Q: What does HSE06 give for Cd3Zn2Te5 (R3m) (+3% uniaxial strain along [11-20], other dimensions held) (remark: without LO-TO splitting)?
A: The top zone-centre optical mode is 180 cm⁻¹.

Q: What does r2SCAN give for W$_3$Ta (Ama2)?
A: The density is 18.32 g/cc, the average nearest-neighbour interatomic distance is 2.621 Å, the unit-cell parameter a is 5.098 Å, the lattice parameter b is 7.219 Å, the c lattice constant is 7.218 Å and the mean Ta-site bond distance (CN = 14) is 2.964 Å.

Task: estimate the PBEsol result for InAl$_5$As$_6$ (C222).
Answer: formation energy from the elements -0.4 eV/atom

Experiment gives LiSrSb (Pnma) a volume of 27.29 Å³/atom (diffraction).
Q: What does rSCAN give for LiSrSb (P$\bar{6}$m2)?
A: The mean atomic volume is 29 Å3/atom.

Task: estimate the HSE06 result for GaAl$_2$Sb$_3$ (I$\bar{4}$m2) (at 1.5 GPa).
Answer: calculated band-gap energy 1.5 eV

Task: estimate the PBEsol+DMFT result for Ti$_2$CuPd$_5$ (I4/mmm) (-3.6% biaxial strain in the (001) plane).
Answer: largest persistent d-electron local moment in the paramagnet 0.489 Bohr magnetons, largest instantaneous d-electron local moment 1.654 Bohr magnetons and quasiparticle mass enhancement 1/Z 1.365

Task: estimate the rVV10 result for XeCl$_2$ (I4/mmm) (remark: without LO-TO splitting).
Answer: top zone-centre optical mode 437 cm⁻¹

Q: What does v2-sregTM give for Mg$_2$CoSn (P6$_3$/mmc) (-2% uniaxial strain along [11-20])?
A: The electronic density of states near the Fermi level (within about 0.2 eV) is 0.546 states/eV per atom.

Q: What does PET-OMat-S (machine-learned potential) give for 9R-BaRuO$_3$ (R$\bar{3}$m) (+3.6% shear strain between [1-100] and [11-20])?
A: The E$_{strain}$ is 2.617 meV per atom and the tangential stress is 1.671 GPa.

Q: What does PET-OMat-S (machine-learned potential) give for RuPdNi$_2$ (P4/mmm) (on the lattice of MnPdNi2) (remark: without LO-TO splitting)?
A: The top zone-centre optical mode is 244 cm⁻¹.

Task: estimate the PET-OMAD-S (machine-learned potential) result for ordered In$_{0.6}$Ga$_{0.4}$P$_{0.8}$Sb$_{0.2}$ (R3m).
Answer: shear modulus (VRH average) 26.24 GPa, VRH Young's modulus 68.91 GPa, elastic stiffness coefficient c$_{11}$ 96.33 GPa, elastic stiffness coefficient c$_{12}$ 43.85 GPa, elastic stiffness coefficient c$_{13}$ 37.64 GPa and elastic stiffness coefficient c$_{33}$ 123.6 GPa

Task: estimate the r2SCAN result for KRhSe$_2$ (R3m) (+3% biaxial strain in the (0001) plane, other dimensions held).
Answer: E$_{strain}$ 19.46 meV per atom and average in-plane stress (tensile positive) 4.234 GPa

Task: estimate the HSE06 result for IrPtNi$_2$Ge$_2$ (P4mm).
Answer: calculated band-gap energy 0.0 eV

Task: estimate the HSEsol result for NiAg$_4$Sn (C2/m).
Answer: electronic density of states near the Fermi level (within about 0.2 eV) 0.277 states/eV per atom

Q: What does PET-MAD-S 1.6 (machine-learned potential) give for ordered Hg$_{0.75}$Cd$_{0.25}$Se$_{0.5}$Te$_{0.5}$ (R3m)?
A: The mean atomic volume is 32 Å3/atom.

Task: estimate the HSE03 result for Y$_2$ZrScSn$_4$ (Cm).
Answer: calculated band-gap energy 0.0 eV